First-principles data

Formula	Symmetry	System	lab value	Method	Remark	Result
LiAlS2	I-42d	-	-	r2SCAN meta-GGA	doubtful: it includes the strain energy of another functional's geometry	E_form -1.49 eV per atom
VSn2S3Se3	Cm	two-dimensional structure, layer count 1	-	PBE+D3(BJ)	-	N(E) within ~0.2 eV of EF 0.314 states/eV per atom; spin polarization near the Fermi level 33.29 %; maximum atom-resolved spin moment 0.767 Bohr magnetons
Mo3S4Se2	Cm	-	-	r²SCAN+D3(BJ)-ATM	-	hole conductivity effective mass (directional harmonic mean) 0.726 mₑ
Na2MgC2O6	R-3	-	-	GGA-PBE	-	static dielectric constant κ 7.7
InAl2N2P	P3m1	-	-	r2SCAN meta-GGA	-	cell length a 3.482 angstrom; unit-cell edge length c 8.702 angstrom; mass per unit volume 4.139 g/cm3; mean nearest-neighbour distance 2.048 angstrom; shortest interatomic distance 1.868 angstrom
CoCuAl(110) surface	F-43m	d_slab = 7.7 Å	-	GGA-PBE	-	magnetic moment 0.48 μ_B/atom
GST124	-	two-dimensional structure	-	optB88-vdW	doubtful	ionization potential (IP) 4.62 eV
MgAg	R-3m	(10-10) surface, 3.5 Å film	-	GGA-PBE	doubtful: it includes the strain energy of another functional's geometry	E_surf 0.74 J/m²
HfWCN	P3m1	neutral carbon on the nitrogen site (C_N), supercell size: 36 atoms	-	r2SCAN meta-GGA	-	N(E) within ~0.4 eV of EF 0.384 states/eV per atom
Si3CGe2(11-20) surface	P3m1	d_slab = 7.3 Å	-	GGA-PBE	doubtful: it includes the strain energy of another functional's geometry	E_surf 0.51 J/m²
ZnSnO3	R32	-	ZnSnO3 (R-3): optical gap = 3.7 eV (at an unstated temperature, by optical absorption)	r²SCANh	-	calculated band gap 2.40 eV
w-BN	P63mc	(11-20) surface, 5.1 Å film	bulk BN (hexagonal, P63/mmc): band gap = 6.4 eV (approximate)	HSE06@PBE	-	calculated band gap 5.44 eV
Li2Bi2Se3S(100) surface	Imm2	d_slab = 14.0 Å	-	PBE0@PBE	-	electron affinity (EA) 3.67 eV
B20-type rhodium germanide(001) surface	-	d_slab = 12.1 Å	-	GGA-PBEsol	-	mean nearest-neighbour distance 2.482 angstrom; height difference between the highest and lowest nuclei in the film 10.36 angstrom; shortest interatomic distance 2.454 angstrom
zinc-blende aluminum nitride(110) surface	-	d_slab = 9.3 Å	AlN (P63mc): ionisation energy = 9.5 eV (air-exposed epitaxial film, unchanged after sputter and anneal, synchrotron ARUPS)	BLYP	-	ionization potential (IP) 5.29 eV
Sc3In3GaN7	Cm	neutral nitrogen monovacancy (V_N) (site 2 of 7), 42-atom cell, μi = μi(pure element)	-	GGA-PBE	doubtful: it includes the strain energy of another functional's geometry	formation energy E_f 1.53 eV